DFT results

## SrPbCuO2F2 [Cmcm, #63]
SevenNet-0 (machine-learned potential) results
volume: 15.2 Å³/atom

## In2BiTe [R-3m, #166]
MACE-MPA-0 (machine-learned potential) results
lowest optical phonon at the zone centre (negative if imaginary): 47.50 cm⁻¹

## BaZrPbO5 [C2/c]
DFT-r2SCAN results
hole mass (harmonic mean over directions): 0.746 m_e

## Ru2AgCu5 [P3m1], +3% uniaxial strain along [0001]
PET-OMat-S (machine-learned potential) results
volume: 13.5 Å³/atom

## ScNi [Pm-3m, #221]
DFT-r2SCAN results
density: 5.505 g/cm³
mean distance to the nearest neighbour: 2.728 Å
lattice constant a: 3.150 Å
mean distance from the Ni site to its 8 nearest neighbours: 2.728 Å
observed: a = 3.171 Å (CsCl type)

## GaBPAs [R3m, #160], -1.2% equibiaxial strain in (0001)
PET-MAD-S 1.6 (machine-learned potential) results
energy relative to the unstrained cell: 3.628 meV/atom
mean in-plane stress, positive in tension: -2.971 GPa

## VCoSi [R-3m, #166]
DFT (LDA) results
formation energy: -0.27 eV/atom

## TaPt6Ga [Amm2]
MACE-MPA-0 (machine-learned potential) results
transverse speed of sound in a polycrystal: 2.070 km/s
elastic Debye temperature: 277.3 K

## chalcopyrite CdSiAs2, -2.25% equibiaxial strain in (100)
DFT-HSE06 results
calculated band gap: 1.59 eV
observed: unstrained CdSiAs2 (chalcopyrite, I-42d): band gap 1.55 eV (298 K, direct)

## TaTiSi4 [P2/c], -0.75% biaxial strain in the (100) plane
DFT-r2SCAN results
calculated band gap: 0.00 eV

## C6H2F4O2 [P2_1/c, #14], at a pressure of 1.5 GPa
r²SCAN+rVV10 results
volume: 9.4 Å³/atom

## NiFe6Ge6 [Immm, #71]
MACE-MPA-0 (machine-learned potential) results
remark: without LO-TO splitting
highest zone-center phonon frequency: 317 cm-1

## Cr2GaN [R3m], no spin
PBEsol+SOC results
calculated band gap: 0.00 eV

## Ge [C2/m, #12]
Tersoff (force field) results
volume: 24.0 Å³/atom
observed: Ge (Fd-3m): volume 22.63 Å³/atom (298 K, diffraction)

## Li4Nb4SO7 [Cm]
BEEF-vdW results
mean electron effective mass: 2.27 m_e

## Ni4SiGe3 [Pm, #6]
DFT (LDA) results
volume: 12.6 Å³/atom